Calculated properties

## TiWO4 in Pc
PBE results
density of states N(E) averaged over approximately E$_F$ ± 0.4 eV: 0.508 states/eV per atom

## fcc Co
r2SCAN results
total magnetic moment per atom: 1.9 μB/atom
measured: saturation moment per atom = 1.7 μB (close-packed cubic)

## orthorhombic HfZr$_2$GeO$_8$ in #25
PBEsol results
ρ$_{calc}$: 7.212 g/cm³
mean nearest-neighbour distance: 2.004 Å
lattice parameter along the a axis: 3.504 Å
b: 3.514 Å
unit-cell edge length c: 10.50 Å
mean bond length between the Ge site and its 4 nearest neighbours: 1.963 Å

## cubic NiAl$_2$ in #225, on the lattice of AuAl2
LDA (VWN) results
calculated VBM–CBM gap: 0.0 eV

## trigonal AlBAs$_2$ in #164
PBE+D3(BJ) results
remark: doubtful
unit-cell edge length c: 13.88 Å

## monoclinic Zr$_8$C$_3$N$_5$ in #12, C2/m order with 46% unlike pairs
PBEsol results
calculated VBM–CBM gap: 0.0 eV

## CTi3O8 in P3m1
PBEsol results
m$_e$*: 1.18 mₑ

## ScN in P63/mmc, started as P-3m1
MACE-MPA-0 (machine-learned potential) results
atomic volume: 11 Å^3/atom
measured: ScN (Fm-3m): volume = 11.46 Å³/atom (diffraction)

## GeBi4Te7 in P-3m1, +1.2% uniaxial strain along [11-20]
rev-vdW-DF2 results
atomic volume: 33 Å^3/atom

## monoclinic Sn$_3$PtSe$_8$ in #12
rev-vdW-DF2 results
hole effective mass (harmonic mean over directions): 0.296 mₑ

## Ba2FeTaO6 in P4/mmm, -2.4% uniaxial strain along [100]
MACE-MPA-0 (machine-learned potential) results
remark: not the ground state
atomic volume: 14 Å^3/atom

## rhombohedral ZrSiS$_4$ in #166
MACE-MPA-0 (machine-learned potential) results
remark: doubtful: it relaxed to a cell whose proportions differ from the given one's by over 8%
enthalpy of formation: -0.6 eV/atom